AlAuTa₂ (space group I4/mmm, tetragonal) was studied in DFT-r2SCAN, where its lattice constant a equals 3.911 Å, its lattice constant c equals 8.761 Å, its density equals 14.52 g/cm³, its mean distance to the nearest neighbour equals 2.765 Å and its shortest distance between two atoms equals 2.765 Å. Tin at the copper position (SnCu) in orthorhombic CuGeO₃ (space group Pmma, orthorhombic) (1 in 6) was studied in r2SCAN+rVV10 (remark: not the ground state), where its lattice constant a equals 8.281 Å, its lattice constant b equals 3.003 Å, its lattice constant c equals 4.787 Å, its mean distance from the doped site to its 4 nearest neighbours equals 2.005 Å and its change in volume per atom equals 2.013 %. Gold at the palladium position (AuPd) (10-fold site) in Pd₆Ca₂Sb (space group C2/m, monoclinic) (1 in 24) was studied in DFT-r2SCAN, where its lattice constant a equals 9.912 Å, its lattice constant b equals 5.693 Å, its lattice constant c equals 6.314 Å, its mean distance from the doped site to its 10 nearest neighbours equals 2.871 Å and its change in volume per atom equals 0.548 %. Within DFT-r2SCAN, antimony at the lead position (SbPb) (6-fold site) in rhodplumsite (Pb₂Rh₃S₂) (1 in 8) is found to have a lattice constant a of 5.782 Å, a lattice constant c of 13.73 Å, a mean distance from the doped site to its 6 nearest neighbours of 2.710 Å and a change in volume per atom of -0.455 %. Selenium at the phosphorus position (SeP) in Cu₄Ca₂Si₃P (space group P4mm, tetragonal) (1 in 4) was studied in DFT-r2SCAN, where its lattice constant a equals 4.018 Å, its lattice constant c equals 9.960 Å, its mean distance from the doped site to its 5 nearest neighbours equals 2.646 Å and its change in volume per atom equals 1.553 %. Nickel at the platinum position (NiPt) (site 1 of 4) in SnZn₂Pt₉ (space group P4/mmm, tetragonal) (1 in 18) was studied in DFT-r2SCAN, where its lattice constant a equals 3.936 Å, its lattice constant c equals 11.70 Å, its mean distance from the doped site to its 12 nearest neighbours equals 2.788 Å and its change in volume per atom equals -1.208 %. Within DFT-r2SCAN, I substituting for Te in Cs6OTe2 (space group P-3) (1 in 6) is found to have a lattice constant a of 8.226 Å, a lattice constant c of 6.820 Å, a mean distance from the doped site to its 12 nearest neighbours of 4.209 Å and a change in volume per atom of 2.702 %. Within DFT-PBEsol, H substituting for O in ceria (CeO2) (space group Fm-3m) (1 in 32) is found to have a lattice constant a of 5.404 Å, a mean distance from the doped site to its 4 nearest neighbours of 2.419 Å and a change in volume per atom of 0.349 %. Within DFT-r2SCAN, Zn substituting for Pt (site 2 of 2) in D024 TiPt3 (space group P63/mmc) (1 in 24) is found to have a lattice constant a of 5.543 Å, a lattice constant c of 9.058 Å, a mean distance from the doped site to its 12 nearest neighbours of 2.762 Å and a change in volume per atom of -0.197 %. Within DFT-r2SCAN, Al₃Pd₅ (space group P6₃/mcm, hexagonal) is found to have a lattice constant a of 7.217 Å and a lattice constant c of 5.226 Å. Within r2SCAN+D3(BJ), smirnite (Bi₂TeO₅) is found to have a lattice constant a of 11.57 Å, a lattice constant b of 16.46 Å and a lattice constant c of 5.504 Å. When it is measured, a = 11.602, b = 16.461, c = 5.523 Å (diffraction, on the paper's own axes). A 2D sheet of MnMg₂I₆ was studied in DFT-r2SCAN, where its lattice constant a equals 7.233 Å and its height between the outermost atoms equals 3.324 Å. Within DFT-r2SCAN, aluminum at the indium position (AlIn) in FeInB₂O₆ (space group R3̄, rhombohedral) (1 in 4) (remark: not the ground state) is found to have a lattice constant a of 4.694 Å, a lattice constant c of 14.82 Å, a mean distance from the doped site to its 6 nearest neighbours of 1.975 Å and a change in volume per atom of -3.085 %. Titanium at the tungsten position (TiW) in W₂TaHfSi₂ (space group Fmm2, orthorhombic) (8.33% Ti) was studied in DFT-r2SCAN, where its lattice constant a equals 5.053 Å, its lattice constant b equals 8.738 Å, its lattice constant c equals 8.513 Å, its mean distance from the doped site to its 15 nearest neighbours equals 3.001 Å and its change in volume per atom equals 0.312 %. Aluminum at the zinc position (AlZn) in ZnCuY (space group P31m, trigonal) (1 in 9) was studied in DFT-r2SCAN, where its lattice constant a equals 7.049 Å, its lattice constant c equals 3.887 Å, its mean distance from the doped site to its 12 nearest neighbours equals 2.955 Å and its change in volume per atom equals 0.331 %. Gold at the silver position (AuAg) (next to 8 Ag and 4 Al) in AlAg₃ (space group C2/c, monoclinic) (1 in 24) was studied in DFT-r2SCAN, where its lattice constant a equals 10.06 Å, its lattice constant b equals 5.642 Å, its lattice constant c equals 5.095 Å, its mean distance from the doped site to its 12 nearest neighbours equals 2.886 Å and its change in volume per atom equals -0.022 %.